[SCAN] orthorhombic Bi1 K2 Li1 (No. 63): directionally averaged hole effective mass (harmonic mean) = 1.423 m_0
[r²SCAN] tetragonal Ge1 Ti2 (No. 140): atomic volume = 16.1 Å³ per atom
[HSE] hexagonal Al2 Y1 (No. 191), (0001) biaxial strain, ε = +2%: lowest optical phonon frequency at Γ (imaginary shown as negative) = 159.2 cm-1
[PET-OMAD-S (machine-learned potential)] monoclinic Al2 Ge1 Hf4 Si3 (No. 8): bulk modulus K = 130 GPa
[PET-OMat-S+D3(BJ) (machine-learned potential)] cubic CH4 (No. 217), at 0.5 gigapascals (remark: without LO-TO splitting): top zone-centre optical mode = 3094 cm-1
[Stillinger-Weber (force field)] rhombohedral Cd5 S1 Te4 (No. 160): atomic volume = 32.0 Å³ per atom
[rVV10] Al2S3 (C2/m): lowest optical phonon frequency at Γ (imaginary shown as negative) = 66.36 cm-1
[HSE] Ba2LaNbO6 (I4/m): atomic volume = 16.0 Å³ per atom; vs measured: Ba2LaNbO6 (C2/m): volume = 16.10 Å³/atom (diffraction)
[WC] cubic Cd2 La1 Y1 (No. 225): density of states N(E) averaged over approximately EF ± 0.2 eV = 1.376 states/eV per atom, average vF = 2.307 10⁵ m/s
[PBEsol+D3] orthorhombic Al1 As1 O4 (No. 65): atomic volume = 9.1 Å³ per atom; vs measured: Al1 As1 O4 (P3121): volume = 13.68 Å³/atom (diffraction)
[PET-OMAD-S (machine-learned potential)] rhombohedral Ba1 Li2 Mg2 Si2 (No. 166): atomic volume = 21.9 Å³ per atom; vs measured: volume = 22.52 Å³/atom (293 K, diffraction)
[PET-MAD-S 1.6+D3(BJ) (machine-learned potential)] cubic Ca1 Si1 Sr1 (No. 216): speed of sound (longitudinal, polycrystalline) = 5.126 km/s, S-wave velocity of the polycrystalline material = 3.018 km/s, Debye temperature from elastic constants = 310.1 K
[LDA] monoclinic Cu4 K1 Nb2 S8 Tl1 (No. 6): CBM effective mass = 0.82 m_0
[GGA-PBEsol] orthorhombic P3 Sb1 Y4 (No. 65): E_form = -1.52 eV atom⁻¹
[PET-MAD-S 1.6 (machine-learned potential)] trigonal Ga1 In1 N3 Sc1 (No. 156): atomic volume = 11.0 Å³ per atom
[HSE] hexagonal N2 Si1 Ti3 (No. 194), with the lattice vectors of Ti3GeN2: calculated band-gap energy = 0.00 eV
[GGA-PBEsol] tetragonal Ag1 Ba2 Cu1 S4 (No. 123): atomic volume = 24.2 Å³ per atom
[PET-OMAD-S (machine-learned potential)] Cd2Zn3O5 (R3m): orientation-averaged phonon thermal conductivity at 300 K = 5.316 W/(m K), basal-plane (⊥ c) lattice thermal conductivity at T = 300 K = 6.641 W/(m K), Tr(κL)/3 at 300 K with zero isotopic mass variance = 5.491 W/(m K)
[r²SCAN] trigonal Al2 In4 N5 P1 (No. 156): lattice parameter along the a axis = 3.518 Å, length of lattice vector c = 17.19 Å, ρ = 5.534 g/cm^3, avg. NN distance rNN = 2.064 Å
[r²SCAN] rhombohedral Al2 As3 In3 P2 (No. 160), with the lattice vectors of In3Ga2P2As3: lowest optical phonon frequency at Γ (imaginary shown as negative) = 37.29 cm-1
[HSE] Sc3Zn2Ge (P-3m1): density of states N(E) averaged over approximately EF ± 0.2 eV = 0.399 states/eV per atom, VRH shear modulus G = 46.65 GPa, Young's modulus (Voigt–Reuss–Hill average) = 118.0 GPa, elastic modulus C11 = 170.8 GPa, elastic modulus C12 = 54.29 GPa, elastic modulus C13 = 31.71 GPa
[GGA-PBEsol] trigonal Cd4 Hg3 Mg1 S8 (No. 156): lowest optical phonon frequency at Γ (imaginary shown as negative) = 16.46 cm-1, orientation-averaged phonon thermal conductivity at 300 K = 2.673 W/(m K), basal-plane (⊥ c) lattice thermal conductivity at T = 300 K = 3.269 W/(m K), lattice thermal conductivity κL along c at 300 K = 1.480 W/(m K), Tr(κL)/3 at 300 K with zero isotopic mass variance = 2.736 W/(m K)
[GGA-PBEsol] cubic Co1 Cr2 Mo1 (No. 225) (remark: doubtful): ρ = 8.845 g/cm^3, avg. NN distance rNN = 2.508 Å, lattice parameter along the a axis = 5.793 Å, average Co-site bond length (8 nearest neighbors) = 2.508 Å
[HSE] tetragonal Ag3 Ba2 Li1 Y2 (No. 107): density of states N(E) averaged over approximately EF ± 0.2 eV = 0.772 states/eV per atom